DFT results

| Crystal | Space group | Case | Method | Remark | Result | observed |
|---|---|---|---|---|---|---|
| lithium indate | #141 | ε_biax = -3.6% in the (001) plane, all other strains zero | PBE+D3 | - | wavenumber of the lowest-lying optical phonon at the Brillouin zone centre (negative if imaginary) 106.5 cm^-1 | - |
| Na2NiF5 | C2/m | - | PBE+U | - | highest spin moment of any atom 2.300 μ_B | - |
| hafnium germanate | #65 | - | PBE0@PBE | - | calculated Eg (direct) 4.163 eV | - |
| BiVSe4 (bismuth vanadium selenide) | #8 | at 2 GPa | PBE+D3(BJ) | - | calculated bandgap 0.0 eV | - |
| Hf3As2S3 | #189 | - | PBEsol | - | electronic density of states near the Fermi level (within about 0.2 eV) 0.167 states/eV per atom | - |
| rutile nickelous fluoride | - | - | PBEsol | - | B0 127 GPa | bulk modulus = 119 GPa |
| Si3CO8 | #5 | - | PBE+D3 | - | calculated bandgap 6.3 eV | - |
| HgZnS2 (mercury zinc sulfide) | #160 | - | PBE+D3(BJ) | - | average volume per atom 23 Å³/atom | - |
| intermetallic PtAu | #123 | - | PET-OMAD-S (machine-learned potential) | - | c44 41.15 GPa | - |
| In2GeSiO7 | #8 | - | HSE06 | - | calculated bandgap 4.0 eV | - |
| Ag2HgSiO4 | #7 | +1.6% [010] uniaxial strain | SevenNet-l3i5 (machine-learned potential) | - | elastic strain energy 0.616 meV/atom; uniaxial normal stress (compression negative) 0.860 GPa | - |
| barium metatitanate | #221 | lattice parameters set to SrTiO3 values | PBE | - | B0 218 GPa | unstrained BaTiO3 (cubic perovskite, Pm-3m): bulk modulus = 200 GPa |
| InPS4 | I-4 | - | PET-OMAD-S+D3(BJ) (machine-learned potential) | - | Voigt–Reuss–Hill shear modulus 18.74 GPa; E_Hill 46.96 GPa; c11 55.17 GPa; c12 22.70 GPa; c13 22.78 GPa; c33 40.89 GPa | C11 = 43.8 GPa (Brillouin scattering), C12 = 8.9 GPa (Brillouin scattering), C13 = 23.8 GPa (Brillouin scattering), C33 = 40.7 GPa (Brillouin scattering) |
| Ba2LuVO6 (barium lutetium vanadium oxide) | #225 | - | PBE+U | - | average volume per atom 14 Å³/atom | - |
| face-centered cubic cobalt metal | - | ε_biax = +2.4% in the (001) plane, all other strains zero | PBE | - | average distance from each atom to its closest neighbor 2.525 Å; minimum first-shell coordination distance d_min of Co 2.525 Å; longest Co bond length in the first coordination shell 2.555 Å | - |
| LiCo7O8 (lithium cobalt oxide) | #166 | - | PBE | - | unit-cell parameter a 5.862 Å; ρ_calc 6.176 g cm⁻³; average distance from each atom to its closest neighbor 2.092 Å | - |
| WC-type niobium(III) nitride | #187 | +2% [0001] uniaxial strain, lateral dimensions fixed | PBE | - | calculated bandgap 0.0 eV | unstrained NbN (δ, cubic, Fm-3m): band gap = 0 eV (a metal, no gap) |
| gold | - | - | rSCAN | - | c44 30.13 GPa | C44 = 42 GPa (fcc) |
| TiTaGe2Si2 | #22 | -2.25% [100] uniaxial strain | PBEsol | - | average volume per atom 15 Å³/atom | - |
| Al3PAs2 | Imm2 | on the lattice of Ga3PAs2 | BLYP | - | hole effective mass (harmonic mean over directions) 0.246 m0 | - |
| NbV4Si3 (niobium vanadium silicide) | #140 | ε_biax = +3.6% in the (001) plane, all other strains zero | r2SCAN | - | electronic density of states near the Fermi level (within about 0.4 eV) 0.746 states/eV per atom; avg. in-plane stress (+ = tension) 15.58 GPa | - |
| Ta3NbO10 (tantalum niobium oxide) | #8 | - | PBEsol | - | formation energy per atom -2.9 eV/atom | - |
| Mn2PCl | #160 | - | PBEsol | doubtful: it includes the strain energy of another functional's geometry | formation energy per atom -0.3 eV/atom | - |
| CoPtNi2Si4 (cobalt platinum nickel silicide) | #6 | (001) biaxial strain, ε = -1% | SevenNet-l3i5 (machine-learned potential) | - | average volume per atom 13 Å³/atom | - |